| Compound | Space group | measured | Theory | Remark | Result |
|---|---|---|---|---|---|
| Sr2PdGa3Sn4 | P-4m2 | - | r2SCAN | - | unsigned quadrupole coupling constant (QCC) of Pd 50.5 MHz; max. NQR freq. (Pd) 15.1 MHz |
| Rb2(OH)I | P21/m | - | r2SCAN+rVV10 | - | Vzz(O) 14.2 ×10²¹ V/m²; asymmetry parameter of the electric field gradient at O 0.04; unsigned quadrupole coupling constant (QCC) of O 8.77 MHz; max. NQR freq. (O) 2.63 MHz; Vzz(H) 4.56 ×10²¹ V/m²; asymmetry parameter of the electric field gradient at H 0.00 |
| Tl2VHCl6 | P21/c | - | r2SCAN+U+rVV10 | - | theoretical band gap Eg 1.39 eV |
| La2AuAs2O | C2/m | - | r2SCAN shifted to the HSE06 gap + spin-orbit coupling | - | long-wavelength refractive index 3.72; electronic part of the relative permittivity (εel) 13.8; refractive index at 589 nm 3.91; Δn (long-wavelength limit) 0.794; birefringence value (Δn) at λ = 589 nm 0.687; direct absorption onset at α = 1 μm⁻¹ 0.86 eV |
| HgGaSbTe | R3m | - | r2SCAN+rVV10 | - | imaginary part of the dielectric constant due to interband transitions at 0.5 eV 2.8; imaginary part of the dielectric constant due to interband transitions at 0.75 eV 3.0; imaginary part of the dielectric constant due to interband transitions at 1 eV 3.3; imaginary part of the dielectric constant due to interband transitions at 1.25 eV 3.9; imaginary part of the dielectric constant due to interband transitions at 1.5 eV 7.5; imaginary part of the dielectric constant due to interband transitions at 2 eV 14 |
| Mn(IO3)2 | P21 | ordered moment 4.26 μB (for Mn, 1.6 K, neutron powder diffraction) | r2SCAN | - | largest magnetic moment from the spin density integrated over an atomic sphere 4.15 μB; splitting between spin-up and spin-down bands averaged over the top 1 eV of filled states 0.033 eV; average spin splitting in the lowest 1 eV of unoccupied states 0.033 eV; stabilization energy of the best altermagnetic state over the best competing magnetic state 1.7 meV per magnetic atom |
| hexagonal close-packed Eu | - | Eu (Im-3m): volume 47.13 Å³/atom (5 K, diffraction) | r2SCAN | - | volume 42.7 Å3/atom |
| LaNi | Cmcm | formation enthalpy -49.6 kJ/mol, or -0.257 eV/atom (CrB type) | r2SCAN | - | formation energy from the elements -0.26 eV atom⁻¹ |
| La5Sn3O | I4/mcm | - | r2SCAN | - | shortest La–O bond length 2.38 angstrom; shortest La–Sn bond length 3.34 angstrom |
| Ba2Pb3O8 | C2/m | - | r2SCAN | - | hole effective mass along [010] 1.5 m0; m*h,∥c 3.5 m0; effective hole mass mh along the reciprocal axis a* 38 m0 |
| Ca3Cu2Ge2P4 | P-3m1 | - | r2SCAN+rVV10 | - | G 20.5 GPa; E 55.0 GPa; ν 0.34; crystal density 3.84 g/cm3; bulk modulus under hydrostatic loading 53.0 GPa; universal elastic anisotropy index 8.6 |
| Cs3Ho2ScTe6 | C2/m | - | HSE06 | 4f levels left out | theoretical band gap Eg 1.76 eV |
| Fe6PdPt3 | P21/m | - | r2SCAN | - | density of states at the Fermi level with spin-orbit coupling 0.54 per eV per atom |
| CaNi | Pnma | - | r2SCAN | - | n(Ni 3d) per atom summed over filled states 9.1; normalized first moment of the occupied Ni 3d projected density of states about EF -1.62 eV |
| Ca2MgRh4As3 | P-4m2 | - | r2SCAN | - | average Bader charge of Ca 1.42 e; average Bader charge of Mg 1.56 e; average Bader charge of Rh -0.76 e; average Bader charge of As -0.45 e |
| Y4Ir3Au | P4/mmm | - | r2SCAN | - | volume-normalised absorption cross-section of a small spherical particle in water over 400–700 nm 23 μm²/μm³; volume-normalised absorption cross-section of a small spherical particle in water over 700–1350 nm 5.9 μm²/μm³ |